Computed values

Task: estimate the GGA-PBEsol result for ordered Zr₂AlSb₀.₅P₀.₅ (Pm).
Answer: a 5.434 Å, lattice constant b 3.885 Å, c 7.240 Å, crystallographic density D_x 6.208 g/cm³, mean NN distance 2.667 Å and cell angle beta (conventional cell) 90.17 °

Task: estimate the GGA-PBE result for strontium hafnium oxide (SrHfO₃) (P4/mbm).
Answer: calculated energy band gap 3.7 eV
In the lab, SrHfO3 (cubic perovskite, Pm-3m) shows a band gap of 6.1 eV.

Q: What does DFT-LDA give for tin zinc oxide (Sn₂ZnO₃) (Cmme)?
A: The calculated energy band gap is 0.0 eV.

Task: estimate the r2SCAN meta-GGA result for Cl4 Cu1 I2 Sr2 (I4/mmm) (at 1.5 GPa).
Answer: D(E) averaged from about 0.2 eV below to about 0.2 eV above E_F 0.290 states/eV per atom

Q: What does PBE+U give for åkermanite-type Sr₂CoSi₂O₇?
A: The V/N is 14 Å^3/atom.

Q: What does PET-MAD-S 1.6 (machine-learned potential) give for TeMoO6 (I4/m)?
A: The V/N is 13 Å^3/atom.

Task: estimate the PET-OMat-S+D3(BJ) (machine-learned potential) result for cadmium manganese sulfide (CdMnS₂) (Cm) (+1.6% uniaxial strain along [100]).
Answer: energy difference ΔE with respect to the unstrained lattice 0.760 meV atom⁻¹ and uniaxial tensile stress (negative in compression) 0.683 GPa

Task: estimate the MACE-MPA-0 (machine-learned potential) result for barium lanthanum zinc germanide (BaLaZn₂Ge₂) (P6̄m2).
Answer: G_VRH 31.59 GPa, isotropic Young's modulus in the Voigt–Reuss–Hill (VRH) scheme 77.73 GPa, C11 101.2 GPa, C12 20.87 GPa, C13 28.29 GPa and C33 76.49 GPa

Task: estimate the GGA-PBE result for vanadium oxide (VO₂) (Pmc2₁) (+4.5% biaxial strain in the (001) plane) (remark: not the ground state).
Answer: a 3.121 Å, lattice constant b 4.464 Å, c 9.754 Å, crystallographic density D_x 4.054 g/cm³, mean NN distance 1.845 Å and shortest center-to-vertex distance in the V coordination polyhedron 1.790 Å
When unstrained VO2 (monoclinic, P21/c) is measured, the density is 4.65 g/cm³ (X-ray density).

Task: estimate the PET-OMAD-S (machine-learned potential) result for AgLiCu2Te2 (P-3m1).
Answer: bulk modulus B 59 GPa

Q: What does WC give for silver selenide (Ag₂Se) (Pn3̄m)?
A: The hole effective mass m_h* harmonically averaged over directions is 0.640 m_e.
Measurements on Ag2Se (P212121) find a hole mass of 0.54 m_e.

Task: estimate the GGA-PBEsol result for Ga4P2AsSb (Pmm2) (on the lattice of In4P2AsSb).
Answer: mean NN distance 2.605 Å and Ga-site bond length averaged over the 4 nearest neighbours 2.640 Å

Task: estimate the MACE-MPA-0 (machine-learned potential) result for α-WB (I4₁/amd) (-2% biaxial strain in the (001) plane).
Answer: V/N 10 Å^3/atom
When unstrained WB (I41/amd) is measured, the volume is 10.27 Å³/atom (diffraction).

Task: estimate the MACE-MPA-0 (machine-learned potential) result for tantalum zirconium titanium silicide (TaZrTi₂Si₄) (Pm).
Answer: lowest zone-center optical phonon frequency (negative if imaginary) 108.8 cm^-1

Task: estimate the MACE-MPA-0 (machine-learned potential) result for quartz (SiO₂) (P3₂21).
Answer: G_VRH 42.45 GPa, isotropic Young's modulus in the Voigt–Reuss–Hill (VRH) scheme 90.86 GPa, C11 86.25 GPa, C12 1.55 GPa, C13 12.37 GPa and C33 93.43 GPa
Experimentally, it has a shear modulus of 45 GPa (quartz, isotropic polycrystalline average), a Young's modulus of 76 GPa (quartz, single crystal, whisker, along whisker axis), a C11 of 86.83 GPa (α-quartz), a C12 of 7.04 GPa (α-quartz, single crystal, constant electric field), a C13 of 11.91 GPa (alpha quartz, single crystal) and a C33 of 106.1 GPa (quartz, single crystal).

Task: estimate the PET-MAD-S 1.6 (machine-learned potential) result for CoP3 (Im-3) (+0.75% biaxial strain in the (111) plane).
Answer: V/N 15 Å^3/atom
As measured, unstrained CoP3 (Im-3) has a volume of 14.33 Å³/atom (diffraction).

Q: What does GGA-PBEsol give for TaTiRe2 (P2/m)?
A: The D(E) averaged from about 0.2 eV below to about 0.2 eV above E_F is 0.518 states/eV per atom.

Q: What does r2SCAN+D3(BJ) give for ordered Si₀.₂₅Ge₀.₇₅C (P4̄3m)?
A: The m_e* is 0.36 m_e.

Task: estimate the PET-OMAD-S+D3(BJ) (machine-learned potential) result for rubidium cadmium antimonide (RbCdSb) (P4/nmm) (+2.4% biaxial strain in the (001) plane).
Answer: energy difference ΔE with respect to the unstrained lattice 5.271 meV atom⁻¹ and average in-plane stress (tensile positive) 1.094 GPa

Task: estimate the EAM (force field) result for η2-AlCu (+2.4% biaxial strain in the (100) plane).
Answer: V/N 14 Å^3/atom
When unstrained AlCu (C2/m) is measured, the volume is 14.03 Å³/atom (diffraction).

Q: What does r2SCAN meta-GGA give for Fe (I4/mmm) (+1.6% uniaxial strain along [100])?
A: The V/N is 12 Å^3/atom.
Measurements on unstrained Fe (Im-3m) find a volume of 11.70 Å³/atom (8 K, diffraction).

Task: estimate the PW91 result for Be2 Hg1 S2 Se1 (Imm2) (remark: doubtful).
Answer: m_e* 0.48 m_e

Task: estimate the PW91 result for TiIn (P4/mmm).
Answer: heat of formation -0.2 eV atom⁻¹

Task: estimate the HSE06@PBE result for zinc-blende ZnSe (+1.5% biaxial strain in the (001) plane).
Answer: calculated E_g^dir 2.251 eV
In experiments on unstrained ZnSe (zincblende, F-43m), the band gap is 2.82 eV (direct).

Q: What does PET-OMat-S+D3(BJ) (machine-learned potential) give for ordered Hf₀.₅Zr₀.₅SiO₄ (I4̄m2) (+2.25% shear strain between [110] and [001])?
A: The energy difference ΔE with respect to the unstrained lattice is 1.849 meV atom⁻¹ and the shear stress component is 2.411 GPa.

Q: What does GGA-PBEsol give for gamma-AlH₃ (+1% uniaxial strain along [100]) (remark: without LO-TO splitting)?
A: The ω_max(Γ) is 1993 cm^-1.

Q: What does SevenNet-l3i5 (machine-learned potential) give for Ag2PdGeO4 (I-4m2)?
A: The lowest zone-center optical phonon frequency (negative if imaginary) is -315.1 cm^-1.

Q: What does SevenNet-l3i5 (machine-learned potential) give for Ga3PAs2 (I-4m2)?
A: The G_VRH is 33.58 GPa, the isotropic Young's modulus in the Voigt–Reuss–Hill (VRH) scheme is 86.05 GPa, the C11 is 116.3 GPa, the C12 is 29.94 GPa, the C13 is 49.91 GPa and the C33 is 97.69 GPa.

Task: estimate the r2SCAN+rVV10 result for goethite (HFeO₂) (spins alternating (010) planes).
Answer: net magnetization 0.0 μB/atom

Q: What does GGA-PBEsol give for sulvanite Cu₃NbS₄ (P4̄3m)?
A: The a is 5.426 Å, the crystallographic density D_x is 4.281 g/cm³ and the mean NN distance is 2.316 Å.
In the lab, it shows a = 5.5 Å (X-ray diffraction).

Q: What does GGA-PBE give for ordered Si₀.₂₅Ge₀.₇₅S₂ (C2)?
A: The hole effective mass m_h* harmonically averaged over directions is 0.872 m_e.

Task: estimate the r2SCAN+rVV10 result for MnFePd₃Ni₃ intermetallic (Pmmm).
Answer: net magnetization 1.3 μB/atom